When rhombohedral UAgS₃ (R3c) is calculated with r2SCAN with independent particles and HSE06's gap, at long wavelengths, the long-wavelength birefringence in the independent-particle approximation is 0.200 and the static refractive index in the independent-particle approximation is 3.33.
We ran r2SCAN+U on orthorhombic Ta₂SnCoO₈ (Cmmm) and found that its bulk elastic modulus is 204 GPa.
When orthorhombic Cs₄Ba₃BiC₄O₁₂SeF₃ (Pmm2) is calculated with HSE06 with spin-orbit coupling, the fraction of the CBM spin texture along a single axis (HSE06) is 100 %, the CBM spin splitting (HSE06) is 2 meV, the Eg (HSE06+SOC) is 0.29 eV, the valence-band-edge spin splitting calculated with HSE06 is 0.000 meV, the HSE06 linear spin-splitting constant α_VBM is 0.75 eV Å and the linear-in-k spin-splitting parameter of the conduction band edge from HSE06 is 1.40 eV Å.
We ran r2SCAN+DMFT at 600 K with no U on the anions on monoclinic Ti₅Li₂N₇ (C2/m) (double counting: following, bands: r2scan, kelvin: 600, wavelength: 5000) and found that its theoretical paramagnetic-state gap in the dynamical mean-field theory calculation of optical properties is 0.0 eV, its reflectivity at 5000 nm (DMFT) is 91 %, its α_DMFT(λ = 5000 nm) is 27.8 per μm, its DMFT optical spectral weight below 0.5 eV relative to band theory is 90 %, its DMFT solar absorptance of a flat surface is 68 % and its light transmittance τv (metal film, thickness 10 nm, DMFT) is 53 %.
When rhombohedral TaHfN₃ (R3̄) is calculated with HSE06+D3, the theoretical lowest direct bandgap is 2.91 eV, the mass per unit volume is 11.37 g/cm³ and the formation energy with respect to competing phases is 51 meV atom⁻¹.
In experiments on Ir (Fm-3m), the work function is 5.3 eV (clean surface in vacuum). When a face-centered cubic Ir(211) slab is calculated with r2SCAN, the work function is 5.3 eV.
Experimentally, PbTe (rock salt, Fm-3m) has a band gap of 0.19 eV (4 K, earlier experiment). When hexagonal PbTe (P6₃/mmc) is calculated with r2SCAN, the theoretical bandgap energy is 0.9 eV.
We ran r2SCAN on monoclinic Ag₂AsS₃ (Cm) and found that its magnetization M is 0.0 μB/atom.
When hexagonal Pb₂Ba₃Si₃O₁₁ (P6̄) is calculated with r2SCAN, the formation enthalpy is -2.8 eV per atom.
We ran r2SCAN+rVV10 on Ca2Sc6S9 (P-31m) and found that its smallest eigenvalue of the plasma frequency tensor is 1.31 eV, its Ep,mid/Ep,max of the three principal plasma energies is 1, its solar absorption efficiency of a flat surface is 58 %, its visible light transmission (VLT) at 10 nm film thickness is 87 %, its −ε1/ε2 at 633 nm is 0.36 and its R(633 nm) is 25 %.
Experimentally, SnCoTa (F-43m) has a thermal conductivity of 5.7 W/(m K) (300 K, less the electrons' part). We ran Boltzmann equation in r2SCAN+rVV10 on half-Heusler SnCoTa (temperature: 300) and found that its direction-averaged lattice thermal conductivity κL at 300 K from dispersion-corrected r2SCAN is 24.6 W/mK, its lowest directional κL at 300 K (r2SCAN, phonon BTE) is 24.61 W/mK, its anisotropy factor κ_lat(max)/κ_lat(min) at T = 300 K from the BTE with the r2SCAN meta-GGA is 1.00, its average frequency-normalised phonon linewidth at 300 K (Boltzmann transport, r2SCAN) is 0.50 % and its r2SCAN BTE coherent share of κ_lat at 300 K is 0.00 %.
When Ca4MgAl10C10 (P-3m1) is calculated with r2SCAN, the shear modulus G is 113 GPa and the modulus of elasticity is 264 GPa.
When cubic TaK₂SbO₆ (Fm3̄m) is calculated with HSE06, the theoretical bandgap energy is 4.5 eV.
We ran r2SCAN on the (021) surface of TlAuGeTe3 (Cmcm) (remark: perhaps lowered by a distortion) and found that its γ_surf is 0.2 J m-2.
When orthorhombic Cu₂Ge₃As₂Te₂ (Imm2) is calculated with r2SCAN+rVV10, the shear modulus G is 33 GPa and the modulus of elasticity is 85 GPa.
Experimentally, CaSO4 (Cmcm) has a formation enthalpy of -1434.5 kJ/mol (298 K, anhydrous). We ran r2SCAN+rVV10 on CaSO4 (Pmn21) and found that its formation enthalpy is -2.4 eV per atom.
We ran r2SCAN+rVV10 on monoclinic Hf₃O₂S₄ (C2/m) and found that its bulk elastic modulus is 80 GPa.
In experiments on GaN (P63mc), the formation enthalpy is -37.7 kcal/mol, or -0.817 eV/atom (N2 equilibrium pressure). When rock-salt GaN (Fm-3m) is calculated with r2SCANh, the formation enthalpy is -0.2 eV per atom.
We ran r2SCAN on Ca2Al3C4 (C2/m) and found that its theoretical bandgap energy is 1.1 eV.
We ran PBEsol on the (10-11) surface of Li6Al2Si (P-3m1) and found that its γ_surf is 0.9 J m-2.
When tetragonal Ni₈LaSr₂CsP₈ (P4/nmm) is calculated with r2SCAN, from the Fermi surface, the average Drude plasma frequency is 4.13 eV.
We ran r2SCAN+rVV10 on a tetragonal Au₂Cu₃(103) slab (I4/mmm) and found that its work function is 4.7 eV.
We ran r2SCAN on cubic FeWSi (F4̄3m) and found that its formation enthalpy is -0.2 eV per atom.
When Cs2Tl8Al10HfGe9O40 (P-4) is calculated with HSE06, the ε(0) is 13.
When tetragonal BeMg₃Se₄ (I4̄2m) is calculated with HSE06, the theoretical lowest direct bandgap is 3.79 eV.
When orthorhombic Sc₄O₃ (Cmmm) is calculated with PBEsol, the formation enthalpy is -2.6 eV per atom.
We ran r2SCAN on rhombohedral YCl₃ (R3̄c) and found that its magnetization M is 0.0 μB/atom.
We ran r2SCAN, from the optical spectrum on rhombohedral Ag₂Ba₃ (R3̄) and found that its plasma frequency ωp of the free electrons is 1.73 eV.
When trigonal GaSiCN (P3m1) is calculated with HSE06, the theoretical lowest direct bandgap is 4.10 eV and the theoretical band-gap energy (incl. SOC) is 4.09 eV.
When monoclinic GaInTe₂ (Cm) is calculated with strained cells' levels (r2SCAN, without spin-orbit coupling), the conduction-band deformation potential is 3.6 eV.
When trigonal MoBSe₃ (P3̄m1) is calculated with r2SCAN+rVV10, the magnetization M is 0.0 μB/atom.
When cubic RuWTa₂ (Fm3̄m) is calculated with r2SCAN, the shear modulus G is 128 GPa and the modulus of elasticity is 332 GPa.